First-principles data

At the SCAN0 level, CsK2Cr3Te6 [C2/m] (spins ferromagnetic) shows a computed band gap of 1.37 eV.

At the HSEsol level, SrCa$_{3}$Cu$_{4}$ [P3m1, No. 156] shows a computed band gap of 0.00 eV.

According to MACE-MPA-0 (machine-learned potential), Zn$_{2}$Sn$_{2}$P$_{3}$Sb [C2, No. 5] (remark: without LO-TO splitting) has a maximum zone-center phonon frequency (no LO-TO splitting) of 313 cm^-1.

According to r2SCAN meta-GGA, Cr2Mn [C2/m] (-1.5% biaxial strain in the (010) plane) has a unit-cell parameter a of 8.703 angstrom, a b of 2.831 angstrom, a c lattice constant of 5.532 angstrom, a calculated density of 8.169 g/cm3, a ⟨d$_{NN}$⟩ of 2.389 angstrom and a shortest Cr nearest-neighbour distance of 2.387 angstrom.

In the lab, unstrained FePd3 (Pm-3m) shows an ordered moment of 3 μB (for Fe, atomically ordered, neutron diffraction). According to PBEsol+SOC, L12 FePd$_{3}$ (-0.8% [110] uniaxial strain) has a density of electronic states g(E) within roughly 0.2 eV on either side of the Fermi level of 0.905 states/eV per atom, a largest atomic spin magnetic moment of 3.243 μ_B and a maximum absolute local orbital moment of 0.075 μ_B.

According to r2SCAN meta-GGA, CoCu3In4 [P4/mmm] has an E$_{form}$ of 0.12 eV atom⁻¹.

At the DFT (PBEsol) level, MgAl$_{10}$O$_{16}$ [R3m, No. 160] (-0.8% [1-100] uniaxial strain) shows a computed minimum direct band gap of 4.646 eV.

At the PBEsol+SOC level, cerium(III) oxyfluoride (CeOF) [P4/nmm, No. 129] shows a density of electronic states g(E) within roughly 0.2 eV on either side of the Fermi level of 1.874 states/eV per atom, a largest atomic spin magnetic moment of 0.743 μ_B and a maximum absolute local orbital moment of 0.674 μ_B.

At the HSE06 hybrid DFT level, InBiSe$_{2}$ [Cm, No. 8] (remark: doubtful: it includes the strain energy of another functional's geometry) shows an E$_{form}$ of -0.37 eV atom⁻¹.

When MgGeO3 (C2/c) is measured, the volume is 10.88 Å³/atom (293 K, diffraction). According to DFT (PBEsol), magnesium metagermanate (MgGeO$_{3}$) [R32, No. 155] has a volume per atom of 9.7 Å3/atom.

According to HLE16, C24H56BiI9N4 [P-1] (+3% uniaxial strain along [010], other dimensions held) has an orientationally averaged effective hole mass (harmonic average) of 4.990 m_0.

According to PET-OMat-S (machine-learned potential), SmAsO4 [I41/a] (-0.8% biaxial strain in the (001) plane) has a volume per atom of 12.6 Å3/atom.

According to HSE06 hybrid DFT, IrRh$_{6}$In [P4/mmm, No. 123] has a lowest q = 0 optical phonon frequency ν$_{opt}$ (minus sign if imaginary) of 109.9 cm^-1.

At the SevenNet-0 (machine-learned potential) level, TiMoTaO6 [P-31c] (+1.5% uniaxial strain along [11-20]) shows a volume per atom of 11.8 Å3/atom.

According to TASK, an atomically thin sheet of Ge$_{2}$Bi$_{2}$Te$_{5}$ (remark: doubtful: the result may have an error that comes from the set-up or the analysis) has an electron band mass of 1.41 m_0.

At the TASK level, LiUFe$_{4}$P$_{4}$ [Cmmm, No. 65] shows a density of electronic states g(E) within roughly 0.2 eV on either side of the Fermi level of 0.610 states/eV per atom.

At the BEEF-vdW level, CCl3F3Si [C2/m] (remark: doubtful) shows an orientationally averaged effective hole mass (harmonic average) of 3.181 m_0.

At the PET-MAD-S 1.6 (machine-learned potential) level, CdSiP2 [I-42d] shows a volume per atom of 21.3 Å3/atom.

At the HSE06 hybrid DFT level, LaCoAs [I4$_{1}$md, No. 109] (remark: doubtful: a missing or small moment may come from starting with too little spin, or none) shows a volume per atom of 20.1 Å3/atom.

Experiment gives Ba2MgWO6 (Fm-3m) a volume of 13.32 Å³/atom (diffraction). At the TM level, barium magnesium tungstate (Ba$_{2}$MgWO$_{6}$) [P4/mmm, No. 123] (P4/mmm chemical order, 33% hetero-pairs) shows a volume per atom of 13.5 Å3/atom.

At the HLE17 level, Sr$_{2}$GeO$_{2}$S$_{2}$ [C2/m, No. 12] shows an orientationally averaged effective hole mass (harmonic average) of 1.348 m_0.

At the DFT (PBEsol) level, Co$_{4}$Ni$_{5}$Pt [Amm2, No. 38] shows a volume per atom of 10.9 Å3/atom.

According to optB88-vdW, VMnFe$_{4}$ [F-43m, No. 216] (with the lattice vectors of VMoFe$_{4}$) (remark: doubtful) has a density of electronic states g(E) within roughly 0.2 eV on either side of the Fermi level of 0.910 states/eV per atom, an electron spin polarization in an energy window around E$_{F}$ of -18.85 % and a largest atomic spin magnetic moment of 3.502 μ_B.

According to HSE06+D3(BJ), SiS [Cmc21] (+0.75% uniaxial strain along [100]) has a volume per atom of 21.4 Å3/atom.